Calculated properties

SnSi2O6 in C2/c, monoclinic, -0.5% biaxial strain in the (100) plane
functional: PBEsol
lowest optical phonon frequency at Γ (imaginary shown as negative): 113.4 cm-1
relative permittivity ε_r (electronic contribution, averaged over directions): 3.105
isotropically averaged refractive index n(λ → ∞): 1.762

Sn2CGe in Pmm2, orthorhombic
functional: r2SCAN+rVV10
remark: doubtful: it relaxed to a cell whose proportions differ from the given one's by over 8%
mean density of states in a window of roughly ±0.2 eV centred on E_F: 0.265 states/eV per atom
avg. Fermi velocity v_F: 8.150 10⁵ m/s

AuBO2 in R-3m
functional: PBE
density ρ: 10.31 g/cc
average nearest-neighbor distance: 1.955 Å
lattice constant a: 2.619 Å
cell parameter along the c axis: 19.49 Å
average distance from the B site to its 6 nearest neighbors: 1.733 Å

triphylite (LiFePO4), -3% biaxial strain in the (001) plane
functional: r2SCAN
remark: not the ground state
largest single-site spin moment (m_max): 3.651 μB
expt.: unstrained LiFePO4 (olivine, orthorhombic, Pnma): ordered moment = 4.09 μB (for Fe, quoted from earlier work)

GeSi2O6 in C2, monoclinic
functional: LDA
calculated min. direct gap: 4.334 eV

ordered Ta0.5Nb0.5N in P3m1, trigonal
functional: RPBE
mean density of states in a window of roughly ±0.2 eV centred on E_F: 0.245 states/eV per atom
avg. Fermi velocity v_F: 3.306 10⁵ m/s

Na2BaNBr in P4/mmm, tetragonal
functional: PET-OMat-S (machine-learned potential)
cell volume per atom: 25.9 Å^3/atom

Pb3Zn3S2Se4 in P4mm, tetragonal
functional: PBEsol
remark: doubtful
mean density of states in a window of roughly ±0.4 eV centred on E_F: 0.135 states/eV per atom